Calculated properties

Calculations on Bi7O5F11 (C2, No. 5) with PBE yield a computed band gap of 3.92 eV. In experiments on it, the band gap is 4.05 eV (UV-vis diffuse reflectance).

Calculations on CaPtO3 (Cmcm) with BLYP yield a bulk modulus of 134 GPa.

Calculations on tetragonal CsPb2Br5 (I4/mcm) with MS2, Reuss's bound, as under hydrostatic pressure yield a bulk modulus of 12 GPa. Measurements on it find a bulk modulus of 11.5 GPa (tetragonal layered, high-pressure diffraction).

Calculations on C14 ScFe2 (P6_3/mmc, No. 194) with vdW-DF3-opt2 yield a spin moment of Sc of 0.31 μB and a spin moment of Fe of 1.54 μB.

With r2SCANh, we obtain for TaCl3 (C2/m, No. 12) a lattice constant a of 6.198 Å, a lattice constant b of 9.861 Å, a lattice constant c of 6.630 Å and a cell angle β of 105.69 degrees.

Calculations on NdPO4 (P21/c) with PBE+D3 yield a bulk modulus of 119 GPa. When NdPO4 (P21/c) is measured, the bulk modulus is 127 GPa (polycrystal).

Calculations on Zn2Mo3O8 (P63mc) with PBE yield a lattice constant a of 5.809 Å and a lattice constant c of 10.069 Å. When Zn2Mo3O8 (P63mc) is measured, a = 5.773, c = 9.912 Å (18 K, diffraction).

Calculations on SnF4 (I4/mmm, No. 139) with r2SCAN+rVV10, corrected for spin-orbit coupling yield an energy of formation of -2.67 eV per atom. Experiment gives it a formation enthalpy of -1188 kJ/mol (298.15 K).